Simulation summary

Experiment gives Ni (Fm-3m) an ordered moment of 0.6 μB (for Ni, reduced to saturation at 0 K). We ran WC on nickel (I4/mmm, #139) and found that its largest on-site spin moment is 0.000 μB.

When KFeCl3 (Pnma) is measured, the ordered moment is 4.1 μB (for Fe, 4.2 K, neutron diffraction). When KFeCl3 (Pnma, #62) is calculated with DFT-PBEsol, the largest on-site spin moment is 3.408 μB.

We ran PBE+U on Mn3FeF8 (P-4) and found that its largest on-site spin moment is 4.700 μB.

When BaMnPBi (I4/mmm) is calculated with DFT-PBE, the largest on-site spin moment is 4.018 μB.

We ran PBE+U on La2MnSbO7 (Imma, #74) and found that its largest on-site spin moment is 3.970 μB.

We ran DFT-r2SCAN on Mn4AlSiO8 (P-1) and found that its largest on-site spin moment is 4.550 μB.

When BaMoP2O8 (C2/m) is measured, the ordered moment is 1.42 μB (monoclinic yavapaiite-type, for Mo, 1.5 K, neutron powder diffraction). When BaMoP2O8 (C2/m, #12) is calculated with DFT-PBE (remark: doubtful: differences from other cells or methods may come from unequal k-meshes, smearings or other settings), the largest on-site spin moment is 1.566 μB.

When CuV2N2O10 (P21/c, #14) is calculated with DFT-r2SCAN, the largest on-site spin moment is 0.920 μB.

We ran DFT (LDA) on MgMn3Se4 (P-4m2, #115) and found that its largest on-site spin moment is 4.397 μB.

When a two-dimensional (2D) nanosheet of vanadium ditelluride is calculated with DFT-HSE06, the largest on-site spin moment is 1.502 μB.

When CrNi2P2O8 (P21/c, #14) is calculated with DFT-r2SCAN, the largest on-site spin moment is 3.720 μB.

We ran DFT-PBE on Lu2Fe12P7 (P-6, #174) and found that its largest on-site spin moment is 1.300 μB.

When Ba3RuNiO7 (I4mm, #107) is calculated with DFT-r2SCAN, the largest on-site spin moment is 1.560 μB.

When RbNiFeF6 (C2/c, #15) is calculated with DFT-r2SCAN, the largest on-site spin moment is 4.260 μB.

We ran DFT-r2SCAN on NaMg4VO7 (P63mc) and found that its largest on-site spin moment is 0.000 μB.

When KNiP3O9 (R3, #146) is calculated with DFT-PBE, the largest on-site spin moment is 1.654 μB.

When CoGeH3 (Cmcm, #63) (on the lattice of CoSnH3) is calculated with DFT (LDA) (remark: doubtful), the largest on-site spin moment is 0.000 μB.

When Cr3NiB6 (Amm2, #38) is calculated with DFT-PBE, the largest on-site spin moment is 1.040 μB.

When FeCoSi6P6 (P21, #4) is calculated with DFT-PBE, the largest on-site spin moment is 0.790 μB.

Measurements on BaMnO3 (P63cm) find an ordered moment of 1.31 μB (for Mn, at 1.7 K, by neutron diffraction, on a powder). When 4H-barium manganite (P63/mmc, #194) is calculated with LDA+U (remark: not the ground state), the largest on-site spin moment is 2.867 μB.

When Li4Mn3NiO8 (C2/m, #12) is calculated with PBE+U, the largest on-site spin moment is 3.860 μB.

When CuFeAsO4 (Pnma) is calculated with PBE+U, the largest on-site spin moment is 3.750 μB.

We ran DFT-r2SCAN on NiZnV2O7 (C2, #5) and found that its largest on-site spin moment is 1.670 μB.

Experiment gives unstrained Cu2V2O7 (Fdd2) an ordered moment of 0.84 μB (for Cu, 5 K, neutron powder diffraction). When Cu2V2O7 (C2/m) (+3.38% shear strain between [100] and [010]) is calculated with DFT-PBE, the largest on-site spin moment is 0.494 μB, the strain energy per atom is 0.430 meV atom⁻¹ and the shear stress component is 0.265 GPa.